Calculated properties

When Sr2MgSi2O7 (P-421m) is measured, the volume is 13.81 Å³/atom (293 K, diffraction). When Sr-åkermanite (Sr2MgSi2O7) (P-421m) is calculated with AM05, the volume is 13.9 Å³ per atom.

We ran LDA on Rb4Ge(P2S6)2 (#15) and found that its formation energy is -0.70 eV per atom.